CsAuO2 [P63/mmc, no. 194] was studied in MACE-MPA-0 (machine-learned potential), where its formation energy equals -0.49 eV atom⁻¹.
MgMnS2 [Cm] was studied in GGA-PBEsol (remark: not the ground state), where its magnetization M equals 1.25 μB/atom.
Ga3Al [I4/mmm, no. 139] was studied in LDA, where its lowest optical phonon frequency at Γ (imaginary shown as negative) equals 64.95 cm⁻¹.
Within LAK, AgCu2AuSn2 [I4mm, no. 107] is found to have a cell volume per atom of 20.0 A^3/atom.
Within PBE+D3, MgZn5O6 [P3m1] (+2% biaxial strain in the (0001) plane, other dimensions held) (remark: doubtful: the differences between the cells may be largely numerical noise or rounding) is found to have a conduction-band effective mass of 0.19 m0.
Within GGA-PBEsol, PdCo3 [Cmmm, no. 65] (remark: without LO-TO splitting) is found to have an ω_max(Γ) of 289 cm⁻¹.
HfZr3O8 [P-4m2] (+1.5% biaxial strain in the (001) plane, other dimensions held) was studied in PET-OMat-S (machine-learned potential), where its energy difference ΔE with respect to the unstrained lattice equals 8.807 meV atom⁻¹ and its average in-plane stress (tensile positive) equals 7.897 GPa.
Cd6S2Se3Te [P31m, no. 157] was studied in MACE-MPA-0 (machine-learned potential), where its elastic constant C44 equals 12.16 GPa.
In4GaAs5 [R3m, no. 160] was studied in LDA, where its calculated band-gap energy equals 0.00 eV. Measurements on In0.8Ga0.2As (alloy, zinc blende, F-43m) find a band gap of 0.55 eV (film, 77 K, photoluminescence).
B20 CoSi [P213] (+2.4% biaxial strain in the (111) plane) was studied in B3LYP (remark: doubtful: the step to a band edge, which was taken from another method's bands, may not hold here), where its calculated Eg^dir equals 0.600 eV.
Cs2CuNbSe4 [Fddd, no. 70] (uniaxial [001] strain of +4.5%) was studied in GGA-PBEsol, where its energy difference ΔE with respect to the unstrained lattice equals 3.263 meV atom⁻¹ and its uniaxial stress σ (positive in tension) equals 0.724 GPa.
Y2CdP2Br2 [R3m, no. 160] (+0.75% (0001) biaxial strain) was studied in GGA-PBE, where its energy difference ΔE with respect to the unstrained lattice equals 0.759 meV atom⁻¹ and its average in-plane stress (tensile positive) equals 0.600 GPa.